First-principles data

When C<sub>8</sub>H<sub>8</sub>O<sub>5</sub> (P-1) is calculated with r2SCAN+rVV10, the average volume per atom is 9.2 Å³ per atom. Measurements on it find a volume of 9.77 Å³/atom (100 K, diffraction). We ran r2SCAN+rVV10 on C<sub>13</sub>H<sub>19</sub>ClGeN<sub>2</sub> (P-1) and found that its electron mass 4° off the [011] direction is 43 m_e. When GdPdBi (F-43m) is calculated with r2SCAN+rVV10, the splitting between the top valence band and the next same-spin band is 0.00 eV. We ran r2SCAN+rVV10 on NiCoTe<sub>4</sub> (C2/m) and found that its plasma frequency is 4.07 eV, its rms band velocity at the Fermi level is 6.40 ×10⁵ m/s, its product of resistivity and mean free path is 20.9 ×10⁻¹⁶ Ω m², its lowest plasma frequency ω<sub>p</sub> is 3.06 eV, its maximum plasma frequency is 4.53 eV and its ρλ along the most favorable axis is 16.6 ×10⁻¹⁶ Ω m². When Ba<sub>3</sub>Pt<sub>4</sub>Al<sub>4</sub> (Cmcm) is calculated with r²SCAN, the density of states at the Fermi energy is 0.49 per eV per atom. When Ca<sub>3</sub>Mn<sub>2</sub>V<sub>3</sub>O<sub>12</sub> (Ia-3d) is calculated with r2SCAN+U, the modulus of the manganese nuclear quadrupole coupling e²Qq/h is 0.486 MHz, the max. NQR freq. (Mn) is 0.146 MHz, the V-site V<sub>zz</sub> is -1.13 ×10²¹ V/m², the asymmetry parameter η of the V EFG tensor is 0.00, the modulus of the vanadium nuclear quadrupole coupling e²Qq/h is 1.42 MHz and the max. NQR freq. (V) is 0.305 MHz. We ran r2SCAN+rVV10 on C<sub>12</sub>H<sub>13</sub>NO<sub>4</sub> (P-1) and found that its density of states effective mass for electrons is 2.5 m_e, its N<sub>C</sub> (300 K) is 1e+20 cm^-3, its gap to the next-higher conduction band is 0.17 eV, its m<sub>h</sub>* is 3.7 m_e, its m<sub>h</sub>* (DOS) is 5.5 m_e and its N<sub>V</sub> (300 K) is 3.2e+20 cm^-3. When C<sub>10</sub>H<sub>12</sub>N<sub>2</sub> (Cc) is calculated with r2SCAN+rVV10, the mean Bader basin volume V<sub>Bader</sub> of C is 10.0 Å^3, the mean Bader basin volume V<sub>Bader</sub> of H is 6.1 Å^3 and the mean Bader basin volume V<sub>Bader</sub> of N is 14.7 Å^3. We ran r²SCAN on ordered PtGe<sub>0.5</sub>Si<sub>0.5</sub> (Pmc2<sub>1</sub>) and found that its formation enthalpy is -0.57 eV per atom. We ran r²SCAN on CaCr<sub>6</sub>Ge<sub>6</sub> (Amm2) and found that its electron occupation of the 3d subshell per chromium atom is 5.1, its band center ε_3d − E<sub>F</sub> of occupied Cr states is -2.26 eV, its electron occupation of the 4s subshell per germanium atom is 1.5, its band center ε_4s − E<sub>F</sub> of occupied Ge states is -8.87 eV, its electron occupation of the 4p subshell per germanium atom is 3.0 and its band center ε_4p − E<sub>F</sub> of occupied Ge states is -3.24 eV. When La<sub>5</sub>GaTe<sub>4</sub> (I4/m) is calculated with HSE06, the bandgap calculated with spin–orbit coupling (SOC) is 0.00 eV. When margarosanite (Ca<sub>2</sub>PbSi<sub>3</sub>O<sub>9</sub>) is calculated with r2SCAN shifted to the HSE06 gap, the static index of refraction (electronic only) is 1.76, the ε<sub>∞</sub> is 3.11, the n(589 nm) is 1.79, the Δn(λ → ∞) is 0.023, the birefringence (λ = 589 nm) is 0.024 and the Abbe number (ν<sub>d</sub>) is 46. When Tb<sub>3</sub>Co<sub>11</sub>B<sub>4</sub> (P6/mmm) is calculated with r²SCAN, the mean Bader basin volume V<sub>Bader</sub> of Tb is 15.0 Å^3, the mean Bader basin volume V<sub>Bader</sub> of Co is 12.2 Å^3 and the mean Bader basin volume V<sub>Bader</sub> of B is 8.3 Å^3. When ZnIn2F4 (P21/m) is calculated with HSE06, the calculated band gap is 1.39 eV. When Y<sub>2</sub>Ni<sub>4</sub>ZnP<sub>3</sub> (P-4m2) is calculated with r²SCAN, the σ<sub>abs</sub>/V for a small spherical nanoparticle in water at λ = 400–700 nm is 19 μm²/μm³ and the σ<sub>abs</sub>/V for a small spherical nanoparticle in water at λ = 700–1350 nm is 8.4 μm²/μm³. We ran r²SCAN on HfRh<sub>3</sub>B (Pm-3m) and found that its Re ε<sub>r</sub> at 633 nm wavelength is 8.3 and its imaginary part of the dielectric constant at a wavelength of 633 nm is 15.